First-principles data

optB88-vdW run on Au4N3H3 (C2, no. 5), on the lattice of Au4N3F3 finished: DOS near E_F (about ±0.2 eV) = 0.491 states/eV per atom
PBE+D3(BJ) run on ordered GaTe0.25Se0.5S0.25 (P3m1, no. 156) (remark: doubtful) finished: crystal density = 4.923 g/cm³
DFT (PBEsol) run on potassium titanium hafnium oxide KTiHf2O6 (Amm2, no. 38) finished: magnetic moment per atom = 0.10 μB per atom
r2SCAN meta-GGA run on tantalum iridium telluride TaIrTe4, ultrathin sheet, -0.5% biaxial strain in its plane finished: E_vac − E_F = 4.50 eV
DFT (PBE) run on iridium platinum silicide IrPtSi2 (P21/m, no. 11), -0.75% biaxial strain in the (001) plane finished: maximum distance from Ir to its first-shell neighbors = 3.036 angstrom, (001) out-of-plane strain = 0.642 %
DFT (PBE) run on KAg2PS4 (I-42m), +1% biaxial strain in the (100) plane finished: calculated energy gap = 1.29 eV [expt.: unstrained KAg2PS4 (I-42m): band gap = 2.92 eV (powder, optical absorption edge)]
r2SCAN meta-GGA run on InAl2As3 (Imm2) finished: mean atomic volume = 24.6 Å³ per atom
rev-vdW-DF2 run on ordered WVSe1.5Te2.5 (P3m1, no. 156), no spin finished: a-axis lattice constant = 3.461 angstrom, c-axis lattice parameter = 26.87 angstrom, crystal density = 8.008 g/cm³, mean nearest-neighbour distance = 2.616 angstrom
DFT (PBE) run on tin zirconium lead oxide Sn2ZrPbO6 (P4/mmm, no. 123) finished: heat of formation = -1.50 eV atom⁻¹
DFT (PBEsol) run on vacancy-ordered double perovskite SnCs2Cl6 finished: mean atomic volume = 30.7 Å³ per atom [expt.: volume = 30.97 Å³/atom (diffraction)]
DFT (PBEsol) run on NaLaHf2O6 (Amm2), at 6 GPa finished: hole effective mass (harmonic mean over directions) = 1.374 m_e
r2SCAN meta-GGA run on Al-Ag compound AlAg (C2/m, no. 12) finished: calculated energy gap = 0.00 eV
DFT (PBEsol) run on ordered Ba0.5Sr0.5TiO3 (Fm-3m, no. 225) finished: heat of formation = -3.20 eV atom⁻¹
HSE06@PBE run on Li3Te4TaO12 (P1, no. 1), -0.75% biaxial strain in the (001) plane finished: calculated energy gap = 4.27 eV
DFT (PBEsol) run on HfZrO4 (Cmmm), at 8 GPa finished: wavenumber of the lowest-lying optical phonon at the Brillouin zone centre (negative if imaginary) = 65.80 cm^-1, average electronic part of the relative permittivity = 4.936, n_∞ (orientational average) = 2.222
PET-OMat-S (machine-learned potential) run on ZrSiS (P4/nmm, no. 129) finished: bulk elastic modulus = 130 GPa [expt.: bulk modulus = 141 GPa (tetragonal PbFCl-type, high-pressure synchrotron XRD)]
r2SCAN+rVV10 run on barium titanium oxide Ba3Ti2O7 (Fmm2, no. 42), +2% biaxial strain in the (001) plane, other dimensions held (remark: doubtful) finished: hole effective mass (harmonic mean over directions) = 1.512 m_e
DFT-LDA run on rutile TiO2 (P42/mnm) finished: crystal density = 4.396 g/cm³, mean nearest-neighbour distance = 1.928 angstrom, a-axis lattice constant = 4.548 angstrom, c-axis lattice parameter = 2.917 angstrom, minimum Ti–neighbor distance d_min = 1.928 angstrom [expt.: density = 4260 kg/m³ (rutile, 298 K), a = 4.594, c = 2.959 Å (rutile)]
MACE-MPA-0 (machine-learned potential) run on barium lead oxide BaPbO2 (R-3m, no. 166) finished: heat of formation = -1.56 eV atom⁻¹
DFT (PBEsol) run on molybdenum rhenium oxide MoRe2O9 (P4/mmm, no. 123), +2% biaxial strain in the (100) plane finished: average in-plane stress (σ_xx + σ_yy)/2 (tensile > 0) = 11.81 GPa
DFT (PBEsol) run on ordered Mo0.5W0.5O3 (P4/mmm, no. 123), +1.5% biaxial strain in the (001) plane, other dimensions held (remark: doubtful: the gap is so narrow that the bands may be crossed or inverted) finished: calculated energy gap = 0.14 eV
optB88-vdW run on body-centered cubic Ta finished: bulk elastic modulus = 201 GPa [expt.: bulk modulus = 194 GPa (bcc, isothermal, Birch-Murnaghan fit, static compression)]
PBE0@PBE run on ordered Al0.5Ga0.5N (P3m1, no. 156), -1.5% uniaxial strain along [1-100], other dimensions held finished: calculated E_g^dir = 4.691 eV
SevenNet-0 (machine-learned potential) run on CuSnSi2O6 (C2/c, no. 15) finished: heat of formation = -2.01 eV atom⁻¹